How well do first-principles methods describe C10H9IO2S (P-1)?

### Volume
| source | value | notes |
|---|---|---|
| experiment | 11.92 Å³/atom | 298 K, diffraction |
| r2SCAN+rVV10 | 11.14 Å³/atom | calculated |